Simulation summary

wurtzite SnC by TM (remark: doubtful: it includes the strain energy of another functional's geometry) => ΔE relative to R3m -3.01 meV/atom
BaZn2Bi2 in No. 139 by MACE-MPA-0 (machine-learned potential) (remark: without LO-TO splitting) => highest phonon wavenumber at q = 0 (without LO–TO splitting) 186 1/cm
C9H3Cl2NO2S in C2/c, at 4.5 GPa by rVV10 => volume per atom 10.8 Å³ per atom; vs measured: C9H3Cl2NO2S (C2/c) at ambient pressure: volume 13.11 Å³/atom (120 K, diffraction)
CaMgO2 in No. 59 by DFT-r2SCAN (remark: doubtful) => conduction-band effective mass 0.84 m_e